Calculated properties

| Formula | Space group | Case | Theory | Remark | Result | experiment |
|---|---|---|---|---|---|---|
| GeHfO$_{8}$Ti$_{2}$ | Cmmm | - | PBEsol0 | - | theoretical band gap E$_{g}$ 4.1 eV | - |
| Li$_{4}$N$_{2}$Zn | R-3m | (11-20) face, 5.4 Å film | hybrid DFT (HSE06) | - | valence band maximum below the vacuum level 4.4 eV | - |
| erbium | P6$_{3}$/mmc | - | hybrid DFT (HSE06) | - | density of states N(E) averaged over approximately E$_{F}$ ± 0.2 eV 0.589 states/eV per atom; spin polarization near the Fermi level -11.66 %; largest on-site spin moment 3.442 μB | ordered moment 9 μB (hcp, for Er, neutron diffraction) |
| AlCaCu$_{2}$ | R3m | - | SevenNet-0 (machine-learned potential) | - | formation enthalpy -0.2 eV/atom | - |
| Ge$_{4}$SSe$_{4}$Sn | R3m | (11-20) face, 3.9 Å film | HISS | - | electron affinity 3.7 eV | - |
| AgPd$_{9}$Zn$_{2}$ | P4/mmm | Ag$_{Pd}^{0}$ (site 2 of 4), 48-atom cell, from the pure elements | DFT (r2SCAN) | - | energy of formation 0.2 eV | - |
| TiV2Cr | P4/mmm | (110) surface, 8.3 Å film | hybrid DFT (HSE06) | doubtful: it includes the strain energy of another functional's geometry | surface formation energy 2.3 J/m2 | - |
| lanthanum manganite | Pnma | - | DFT-PBEsol | doubtful: the moment doesn't fit the electron count, so bands are partly filled on this k-mesh | theoretical largest E$_{g}$ near the Fermi energy 0.297 eV; theoretical HOMO-LUMO gap 0.000 eV | band gap 1.3 eV (orthorhombic perovskite) |